Calculated properties

1. Hf2TiS6 [C2/m, no. 12]: rev-vdW-DF2 calculated band-gap energy 0.48 eV
2. WNi3 [Pm-3n, no. 223]: r²SCAN-L calculated band-gap energy 0.00 eV
3. Y2S3 (yttrium sulfide) [P-3m1, no. 164]: HSE06+D3(BJ) calculated band-gap energy 2.59 eV; vs measured: Y2S3 (monoclinic, P21/m): band gap 2.58 eV
4. Cd2Zn3STe4 [R3m, no. 160]: r2SCAN calculated band-gap energy 0.61 eV
5. InAlPSb [R3m, no. 160], fixed GaAlPSb cell: M06-SX calculated band-gap energy 0.24 eV
6. Co3RuAl2 [P4mm, no. 99]: HSE06 calculated band-gap energy 0.00 eV
7. SiC (silicon carbide) [P3m1, no. 156], (11-20) plane strained biaxially by +3%: GW (G₀W₀@HSE06) calculated band-gap energy 2.72 eV; vs measured: unstrained SiC (α, P63mc): band gap 3.03 eV
8. V3In [Pm-3n, no. 223]: PBEsol+DMFT calculated band-gap energy 0.00 eV; vs measured: band gap 0 eV (A15, a metal, no gap)
9. Au2PSe4 [I-42m], on the lattice of Cu2PSe4: HSE06 calculated band-gap energy 0.00 eV
10. AgCNS [Pnnm], +1.5% biaxial strain in the (001) plane: DD-RSH-CAM calculated band-gap energy 4.95 eV; vs measured: AgCNS (C2/c): band gap 3.4 eV (powder, nanostructure, diffuse reflectance)
11. LaGa6 [P4/mmm, no. 123]: optPBE-vdW calculated band-gap energy 0.00 eV
12. infinite-layer CaCuO2, +1.5% uniaxial deformation along [110]: r2SCAN calculated band-gap energy 0.00 eV; vs measured: unstrained CaCuO2 (P4/mmm): band gap 1.5 eV
13. Ta2MoCO2 [Pm, no. 6], fixed Ta2MoCN2 cell: HISS calculated band-gap energy 0.00 eV
14. Ti2HgCl4 [C2/m, no. 12]: r²SCAN+D3(BJ) calculated band-gap energy 0.33 eV
15. BaCa2C3N6 [C2/m, no. 12]: DD-r²SCANH calculated band-gap energy 5.68 eV
16. Zr2SiGeO8 [I-4m2, no. 119]: r²SCANh calculated band-gap energy 6.18 eV
17. rhombohedral boron nitride, at p = 4.5 GPa: GFN1-xTB (tight binding) calculated band-gap energy 4.06 eV; vs measured: BN (3-layer polytype, R3m) at ambient pressure: optical gap 5.95 eV (8 K, micro-photoluminescence)
18. IrWO4 [I41md, no. 109]: HISS (remark: doubtful) calculated band-gap energy 1.89 eV
19. LiInTe2 [P-3m1]: HSE06 calculated band-gap energy 0.78 eV; vs measured: LiInTe2 (chalcopyrite, I-42d): band gap 1.46 eV
20. Ba2PtCuSb2 [P-6m2]: HSE06 calculated band-gap energy 0.00 eV
21. VMo2N3 [R32, no. 155]: HSE12 calculated band-gap energy 0.00 eV
22. Ru3CN2 [Amm2]: optB88-vdW calculated band-gap energy 0.00 eV
23. lithium niobate-type magnesium titanate: TPSS calculated band-gap energy 3.41 eV; vs measured: MgTiO3 (geikielite, R-3): band gap 3.7 eV
24. GaNbO4 (gallium niobate) [I-4, no. 82]: PBEsol+DMFT calculated band-gap energy 6.38 eV